| crystal | symmetry | case | theory | remark | result | observed |
|---|---|---|---|---|---|---|
| Ti₂Cu₇ | Fmmm | - | PET-OMat-S (machine-learned potential) | - | volume 13.0 Å³/atom | - |
| ZrTe₅ (zirconium pentatelluride) | Cmcm | - | rev-vdW-DF2 | - | volume 33.5 Å³/atom | - |
| CsLaSeTe | R3m | - | SevenNet-0 (machine-learned potential) | - | elastic constant C44 13.13 GPa; Poisson's ratio (Hill average) 0.284; longitudinal speed of sound in a polycrystal 2.974 km/s; transverse speed of sound in a polycrystal 1.633 km/s; elastic Debye temperature 157.7 K | - |
| C₂₂H₂₄S₂ | P1̄ | P = 1.5 GPa | SOGGA | doubtful | mean electron mass 4.46 m_e | - |
| SrO2 | I4/mmm | at 9 GPa | DFT-PBEsol | doubtful | hole mass (harmonic mean over directions) 2.197 m_e | - |
| Ca2CrO3Br | P4/nmm | - | rVV10 | not the ground state | lowest optical phonon at the zone centre (negative if imaginary) -33.95 cm⁻¹ | - |
| LaGa6Al | P4/mmm | - | DFT-PBEsol | - | energy of formation -0.32 eV/atom | - |
| TiTa4Mn5 | P4/mmm | - | DFT (r2SCAN) | - | lattice constant a 3.032 Å; lattice constant c 15.13 Å; density 12.50 g/cm³; mean distance to the nearest neighbour 2.610 Å | - |
| SrAu₄Sb₄ | I4/m | - | SOGGA | - | density of states within about 0.2 eV of the Fermi level 0.295 states/eV per atom | - |
| VGe₂ (vanadium digermanide) | P6₂22 | - | HSE12 | - | volume 14.0 Å³/atom | - |
| Cs3BiAs6Se12 | P-3 | - | r²SCANh | - | calculated band gap 2.33 eV | - |
| BaSrYNbO6 | I-4 | - | LAK | doubtful: it includes the strain energy of another functional's geometry | energy of formation -3.45 eV/atom | - |
| D022 Pd₃In | - | +3.6% shear deformation between [100] and [001] | hybrid DFT (HSE06) | - | calculated band gap 0.00 eV | - |
| AlB2-type TiB2 | P6/mmm | - | DFT (LDA) | - | density of states within about 0.2 eV of the Fermi level 0.131 states/eV per atom | - |
| CdSiO₃ (cadmium metasilicate) | P2₁/c | under uniaxial strain of +2% in the [010] direction | PBEsol+D3 | - | calculated band gap 2.64 eV | unstrained CdSiO3 (P21/c): band gap = 5.1 eV (powder, 10 K, synchrotron UV-VUV luminescence excitation edge) |
| C₃H₅AuClN | P2₁/m | P = 2 GPa | rVV10 | - | calculated band gap 2.98 eV | - |